First-principles data

Crystal, Space group, System, observed, Method, Remark, Result
tetragonal ZrVSb, #139, -, -, PBEsol, -, elastic constant C33 237.1 GPa; elastic constant C44 40.69 GPa; Poisson's ratio (Voigt–Reuss–Hill average) 0.336; longitudinal sound speed in the polycrystalline material 5.164 km/s; polycrystalline transverse sound velocity 2.567 km/s; Debye temperature from elastic constants 321.6 K
monoclinic ordered InGaSe2.5Te0.5, #8, "isolated sheet, 2-layer-thick film", -, PET-MAD-S 1.6+D3(BJ) (machine-learned potential), -, cleaving energy 0.3 J/m2
orthorhombic InNbO4, #30, "Zn dopant on an In site (Zn(In)), 1 in every 4 substituted", -, TM, -, total spin magnetic moment of the cell 1 μ_B; max. atomic spin moment ms 0.138 μ_B
monoclinic Mg3Y2Si3N8, #6, "neutral missing Mg atom (v(Mg)) (site 2 of 2), cell size N_atoms = 32", -, LDA, -, total spin magnetic moment of the cell 2 μ_B; max. atomic spin moment ms 0.739 μ_B
orthorhombic TaNiTe2, #53, "isolated sheet, 1 ML", -, vdW-DF-C09, -, theoretical VBM–CBM gap 0.0 eV
Si6CSn2Ge3, C2, -, -, r2SCAN, -, formation enthalpy 0.2 eV/atom
Sn7Ge6Si3, Pm, "neutral Ge-on-Si antisite (site 1 of 3), 32-atom cell, from the pure elements", -, BEEF-vdW, doubtful: it includes the strain energy of another functional's geometry, defect formation enthalpy ΔHf -0.1 eV
HfTaPd6, P63/mmc, "neutral Ta vacancy, 48-atom cell", -, r2SCAN, -, mean outward displacement of first-shell atoms from the defect site 0.027 Å; maximum atomic displacement in the host lattice 0.037 Å
TaMoSi, -, "(010) film, about 12 Å thick ({100} on the underlying tetragonal axes), with V for the outermost Ta", -, PBEsol, -, work function Φ 4.0 eV
PbAt2, Cmc21, -, -, BEEF-vdW, -, theoretical VBM–CBM gap 1.9 eV
ZnMoO4, P21/c, "(010) surface, 10.2 Å film", "bulk ZnMoO4 (wolframite, P2/c): band gap = 3.22 eV", HSE12, -, theoretical VBM–CBM gap 5.8 eV
Fe2As2TeSe, P-1, -, -, mBEEF, doubtful: it includes the strain energy of another functional's geometry, formation enthalpy -0.3 eV/atom
tetragonal NbNi2Al, #123, -, -, MACE-MPA-0 (machine-learned potential), -, lowest optical-branch frequency at the BZ center (negative for an imaginary mode) 135.3 cm^-1
orthorhombic ordered W0.5Mo0.5Se0.5Te1.5, #25, "Br dopant on a Te site (Br(Te)) (site 1 of 3), 1 in every 12 substituted", -, HSE06, -, theoretical largest gap near EF 0.550 eV; theoretical ε(lowest unoccupied) − ε(highest occupied) 0.000 eV
(10-10)-oriented hexagonal Ca5ZnPb3 surface, #193, d_slab = 8.1 Å, -, LDA, -, work function Φ 3.7 eV
Ba2BiTaO6, R-3, "Na substituting for Ta, 1 in 4", "Ba2BiTaO6 (R-3): band gap = 3.2 eV (film, 40 nm, optical absorption)", r2SCAN+rVV10, -, theoretical largest gap near EF 1.692 eV; theoretical ε(lowest unoccupied) − ε(highest occupied) 0.000 eV